First-principles data

DFT (PBEsol) predicts that orthorhombic Ti2TaZrSi4 (#47) (-3.6% (100) biaxial strain) has a volume per atom of 15 Å3/atom. DFT (PBEsol) predicts that HfTi2O6 (C2) (remark: doubtful) has a volume per atom of 21 Å3/atom. SevenNet-l3i5 (machine-learned potential) gives tetragonal Zn3MgO4 (#121) (+1.5% (001) biaxial strain) a volume per atom of 12 Å3/atom. r2SCAN meta-GGA gives monoclinic ZrHf5CN5 (#8) (-1.6% uniaxial deformation along [001]) a volume per atom of 12 Å3/atom. PET-OMat-S (machine-learned potential) gives orthorhombic Ag3Mn (#25) a volume per atom of 17 Å3/atom. PET-OMAD-S (machine-learned potential) predicts that orthorhombic BAl2PAs2 (#44) has a volume per atom of 19 Å3/atom. DFT (PBEsol) predicts that SnWO5 (I4mm) (at 2 GPa) has a volume per atom of 18 Å3/atom. PET-OMat-S (machine-learned potential) predicts that hessite (Ag2Te) (+1.6% (010) biaxial strain) has a volume per atom of 24 Å3/atom. Experiment gives unstrained Ag2Te (P21/c) a volume of 22.58 Å³/atom (295 K, diffraction). r2SCAN meta-GGA gives tetragonal ScLa2O2 (#139) (remark: doubtful: a missing or small moment may come from starting with too little spin, or none) a volume per atom of 28 Å3/atom. DFT (PBEsol) gives tetragonal Al2CuPtNi2 (#115) (pressure: 10 GPa) a volume per atom of 14 Å3/atom. r2SCAN meta-GGA predicts that B1 CaS (pressure: 1 GPa) has a volume per atom of 23 Å3/atom. In experiments on CaS (Fm-3m) at ambient pressure, the volume is 23.03 Å³/atom (diffraction). PET-OMAD-S (machine-learned potential) gives trigonal Al2InBSb4 (#156) a volume per atom of 27 Å3/atom. MACE-MPA-0 (machine-learned potential) gives fluorite-type SnO2 a volume per atom of 11 Å3/atom. In the lab, SnO2 (P42/mnm) shows a volume of 11.91 Å³/atom (diffraction). DFT (PBEsol) predicts that NaNbS2 (P63/mmc) (+3% biaxial strain in the (10-10) plane) has a volume per atom of 18 Å3/atom. In experiments on unstrained NaNbS2 (P63/mmc), the volume is 17.81 Å³/atom (diffraction). DFT (PBEsol) predicts that tetragonal Al2NiRu (#123) (+2% (001) biaxial strain) has a volume per atom of 13 Å3/atom. optB88-vdW gives tetragonal TiHf2SiO8 (#119) (+1.2% uniaxial deformation along [110]) a volume per atom of 11 Å3/atom. DFT (PBEsol) predicts that Pb2ZrTiO6 (I4mm) (-1% biaxial strain in the (100) plane) has a volume per atom of 13 Å3/atom. BLYP gives La3YO6 (Pm) (-1% biaxial strain in the (001) plane) a volume per atom of 17 Å3/atom. r2SCAN+rVV10+SOC predicts that tetragonal TiCaO3 (#99) has a volume per atom of 12 Å3/atom. Experimentally, TiCaO3 (Pnma) has a volume of 11.18 Å³/atom (diffraction). DFT-LDA predicts that Sn3SiC4 (P-43m) (-1.6% biaxial strain in the (001) plane) has a volume per atom of 14 Å3/atom. PET-MAD-S 1.6 (machine-learned potential) gives orthorhombic SnGe3O8 (#47) (+1.5% (001) biaxial strain) a volume per atom of 10 Å3/atom. DFT-LDA gives monoclinic GeSiO4 (#5) (-2% (001) biaxial strain) a volume per atom of 14 Å3/atom. PET-OMAD-S (machine-learned potential) gives WC-type NbN a volume per atom of 11 Å3/atom. As measured, it has a volume of 10.44 Å³/atom (diffraction). GFN1-xTB (tight binding) gives orthorhombic SnSi3C4 (#38) (+4.5% uniaxial deformation along [001]) a volume per atom of 12 Å3/atom.